Lattice constant c, by material and method

### Ca2B2SiO7 (P-421m)
| source | value | notes |
|---|---|---|
| r2SCAN | 4.818 Å | calculated |
| HSE06 | 4.817 Å | calculated |
| measured | 4.818 Å | diffraction |

### Ba2NiOsO6 (P-3m1)
| source | value | notes |
|---|---|---|
| PBE+U | 14.23 Å | calculated |
| measured | 14.076 Å | diffraction |

### CaMoO4 (I41/a)
| source | value | notes |
|---|---|---|
| LDA | 11.06 Å | calculated |
| measured | 11.43 Å | scheelite, 298 K, X-ray diffraction |
| measured | 11.44 Å | - |

### beta-GaTe
| source | value | notes |
|---|---|---|
| r²SCAN+rVV10 | 16.99 Å | calculated |
| rev-vdW-DF2 | 16.89 Å | calculated |
| r²SCAN+D3(BJ) | 17 Å | calculated |
| measured | 16.96 Å | GaS type |

### C14 TaCo2
| source | value | notes |
|---|---|---|
| r2SCAN | 7.707 Å | calculated |
| PBE | 7.742 Å | calculated |
| PBEsol | 7.659 Å | calculated |
| measured | 7.827 Å | α, MgZn2 type, X-ray diffraction |

### ilmenite-type ZnGeO3 (R-3)
| source | value | notes |
|---|---|---|
| HSE06 | 13.9 Å | calculated |
| PBE | 14.08 Å | calculated |
| PBEsol | 13.83 Å | calculated |
| measured | 13.86 Å | ilmenite type, high-pressure phase |

### Be12Mo (I4/mmm)
| source | value | notes |
|---|---|---|
| r2SCAN | 4.199 Å | calculated |
| measured | 4.234 Å | - |
| measured | 4.232 Å | - |
| measured | 4.243 Å | tetragonal |

### hexagonal Laves phase Mn2Co3Ge (P63/mmc)
| source | value | notes |
|---|---|---|
| PBE | 7.655 Å | calculated |
| r2SCAN | 7.793 Å | calculated |
| measured | 7.739 Å | X-ray diffraction |

### Be12Co (I4/mmm)
| source | value | notes |
|---|---|---|
| PBEsol | 4.069 Å | calculated |
| PBE | 4.089 Å | calculated |
| measured | 4.249 Å | ThMn12 type |

### LuPtSn (P-62m)
| source | value | notes |
|---|---|---|
| r2SCAN | 3.952 Å | calculated |
| PBE | 3.967 Å | calculated |
| measured | 3.902 Å | Fe2P type |

### Hf6FeSb2 (P-62m)
| source | value | notes |
|---|---|---|
| PBEsol | 3.521 Å | calculated |
| measured | 3.614 Å | polycrystal, powder XRD |

### CeCo2Ge2 (I4/mmm)
| source | value | notes |
|---|---|---|
| PBEsol | 9.842 Å | calculated |
| measured | 10.17 Å | CeAl2Ga2 type |
| measured | 10.23 Å | ThCr2Si2-type tetragonal, 300 K, powder x-ray diffraction |